Formula, Space group, Case, experimental value, Functional, Remark, Volume [A^3/atom]
Ge3N4, P31c, -2.4% uniaxial strain along [11-20], -, DFT (PBEsol), -, 12.3
Ta4V4AlSn3, P2/m, -, -, DFT (PBEsol), -, 16.6
Cd3PbS3Te, P3m1, -, -, PET-OMAD-S (machine-learned potential), -, 29.3
Cs2Ni3Se4, Fmmm, -, -, DFT (r2SCAN), -, 27.1
IrRu3, Imm2, -, -, SevenNet-0 (machine-learned potential), -, 14.1
SrCaPtAg, C2, -, -, DFT (r2SCAN), -, 26.5
Lu2FeZnO6, R-3, -, -, DFT (r2SCAN), doubtful, 11.1
In2GaP3, I-4m2, -0.75% biaxial strain in the (001) plane, -, mBEEF, -, 23.7
HfTiSi, P4/nmm, -, -, MACE-MPA-0 (machine-learned potential), -, 17.1
wurtz-stannite Ag2CdSiS4, -, -2.4% biaxial strain in the (010) plane, -, DFT (r2SCAN), -, 21.8
ordered Na0.5K0.5In0.5Ga0.5F3, F-43m, -, -, M06-SX, -, 14.5
PtNiAl2, I-4m2, -, -, DFT (r2SCAN), -, 13.2
SrZrPd2, P4/mmm, -1% biaxial strain in the (001) plane, -, DFT (PBEsol), "doubtful: the k-mesh, or the interpolation on it, may be too coarse", 21.2
gallium nitride (GaN), P4_2/mnm, at 4 GPa, GaN (P63mc) at ambient pressure: volume = 11.52 Å³/atom (diffraction), DFT (r2SCAN), -, 11.7
ordered CdS0.2Se0.4Te0.4, R3m, -, -, PET-MAD-S 1.6 (machine-learned potential), -, 24.3
Au3CoNi2O6, C2/m, -, -, HISS, not the ground state; doubtful, 11.2
ordered Zn0.75Cd0.25O2, R-3, -, -, DFT (r2SCAN), -, 10.3
ordered BeBr1.5I0.25Cl0.25, P1, -, -, HSE06+D3, -, 29.5
molybdenum mononitride (MoN), P6_3/mmc, +0.75% uniaxial strain along [0001], unstrained MoN (P63mc): volume = 10.01 Å³/atom (diffraction), HSE12, -, 9.8
Mo4C, I4_1/amd, -, -, PET-OMat-S (machine-learned potential), -, 13.9
Al5N2Sb3, Imm2, -, -, DFT (r2SCAN), -, 19.7
ZrIrNiSi2, I-4m2, -, -, HISS, -, 14.2
LaIr2Al2, I4/mmm, -, -, MACE-MPA-0 (machine-learned potential), -, 19.2
Mn5Ni, P-62m, -, -, MEAM (force field), -, 12.2
InAl3P3Bi, P3m1, at 3 GPa, -, N12, -, 22.6
tricalcium silicate (Ca3SiO5), P-43m, -, Ca3SiO5 (Cm): volume = 13.36 Å³/atom (diffraction), r²SCAN+rVV10, -, 13.5
CrSnO2, P6_3/mmc, -0.75% biaxial strain in the (11-20) plane, -, HISS, -, 13.0
Na3SeH, Pm-3m, -, -, DFT (PBEsol), -, 18.1
black phosphorus, Cmce, -, "volume = 19.03 Å³/atom (293 K, diffraction)", optPBE-vdW, -, 20.7
SnHfO3, R3m, -, -, SevenNet-l3i5 (machine-learned potential), -, 14.7
Ta2Ni, Fmmm, -, Ta2Ni (I4/mcm): volume = 15.55 Å³/atom (diffraction), vdW-DF3-opt1, -, 15.2
Ni2Al, Cmc2_1, -, -, EAM (force field), -, 11.6